Simulation summary

crystal & symmetry & case & measured & method & remark & result \\
\hline
face-centered cubic palladium & - & - & C44 71.2 GPa (0 K, low-temperature limit), Poisson's ratio 0.39 (polycrystal, 295 K), longitudinal speed of sound 4540 m/s, or 4.54 km/s (fcc, 293 K), transverse speed of sound 1900 m/s (fcc), Debye temperature 275 K (from elastic constants, elastic constants extrapolated to 0 K) & r²SCAN & - & elastic constant C44 59.93 GPa; Poisson's ratio (Hill average) 0.400; longitudinal speed of sound in a polycrystal 4.499 km/s; transverse speed of sound in a polycrystal 1.834 km/s; elastic Debye temperature 250.8 K \\
GaAlSe3 & No. 148 & - & - & LDA & - & elastic constant C44 22.66 GPa; Poisson's ratio (Hill average) 0.335; longitudinal speed of sound in a polycrystal 4.722 km/s; transverse speed of sound in a polycrystal 2.354 km/s; elastic Debye temperature 287.0 K \\
4H-SiC & P63mc & started as P63mc & C44 163 GPa (4H, 300 K), Poisson's ratio 0.14 (4H, single crystal, 298 K), Knoop hardness 23.9 GPa (4-layer polytype, ceramic, 300 g load, mixed 4H/6H, powder with 0.98 wt% O, 3.12 g/cm3), longitudinal speed of sound 13.5 km/s (4H), Debye temperature 1297 K (4H); SiC (phase not stated): transverse speed of sound 7220 m/s (ceramic, sintered plate, average of nine points, ultrasonic pulse-echo) & PET-OMat-S (machine-learned potential) & - & elastic constant C44 157.0 GPa; Poisson's ratio (Hill average) 0.163; Vickers hardness (empirical estimate) 27.96 GPa; longitudinal speed of sound in a polycrystal 12.04 km/s; transverse speed of sound in a polycrystal 7.640 km/s; elastic Debye temperature 1143 K \\
InGa2P3 & P3m1 & - & - & PET-MAD-S 1.6 (machine-learned potential) & - & elastic constant C44 36.79 GPa; Poisson's ratio (Hill average) 0.260; Vickers hardness (empirical estimate) 6.275 GPa; longitudinal speed of sound in a polycrystal 5.421 km/s; transverse speed of sound in a polycrystal 3.087 km/s; elastic Debye temperature 364.4 K \\
ordered Ta0.75Nb0.25S1.75Se0.25 & No. 156 & - & - & PBE+D3(BJ) & - & elastic constant C44 19.74 GPa \\
Al2AsSb & P3m1 & - & - & PET-OMat-S (machine-learned potential) & - & elastic constant C44 27.14 GPa \\
AlCu & No. 123 & - & - & PET-OMAD-S (machine-learned potential) & - & elastic constant C44 45.22 GPa \\
ordered Sn0.25Si0.75 & No. 160 & - & - & GGA-PBEsol & - & elastic constant C44 41.70 GPa \\
LaBiFe2O6 & No. 146 & - & - & PET-OMat-S (machine-learned potential) & - & elastic constant C44 58.45 GPa; Poisson's ratio (Hill average) 0.278; longitudinal speed of sound in a polycrystal 5.290 km/s; transverse speed of sound in a polycrystal 2.932 km/s; elastic Debye temperature 416.7 K \\
ZrGeN2 & No. 123 & - & - & MACE-MPA-0 (machine-learned potential) & - & elastic constant C44 17.02 GPa; Poisson's ratio (Hill average) 0.354; longitudinal speed of sound in a polycrystal 5.773 km/s; transverse speed of sound in a polycrystal 2.742 km/s; elastic Debye temperature 398.3 K \\
TiWAl6 & No. 123 & - & - & EAM (force field) & doubtful: it relaxed to a cell whose proportions differ from the given one's by over 8% & elastic constant C44 32.22 GPa; Poisson's ratio (Hill average) 0.362; longitudinal speed of sound in a polycrystal 4.893 km/s; transverse speed of sound in a polycrystal 2.278 km/s; elastic Debye temperature 298.0 K \\
α-aluminium trifluoride & No. 167 & constrained to the GaF3 lattice & - & PET-OMat-S+D3(BJ) (machine-learned potential) & - & elastic constant C44 80.15 GPa; Poisson's ratio (Hill average) -0.162; longitudinal speed of sound in a polycrystal 6.125 km/s; transverse speed of sound in a polycrystal 4.623 km/s; elastic Debye temperature 646.2 K \\